Compound & Symmetry & Theory & V/N [Å3/atom] & experiment \\
\hline
MnNi & P4/mmm & revPBE+D3 & 11.2 & volume = 11.89 Å³/atom (diffraction) \\